1. CuK2Sb in Cmcm, #63, +1% (001) biaxial strain: PBE0 calculated smallest direct gap 2.644 eV
2. SnHfN2Cl2, isolated sheet: HSE06 calculated smallest direct gap 3.541 eV
3. B2 RbI, -2% (001) biaxial strain: GW (G0W0@PBE) calculated smallest direct gap 5.854 eV; vs experiment: unstrained RbI (rocksalt, Fm-3m): band gap = 6.1 eV
4. Hg4Se3S in P-43m, on the lattice of Cd4Se3S: PBEsol0 calculated smallest direct gap 0.556 eV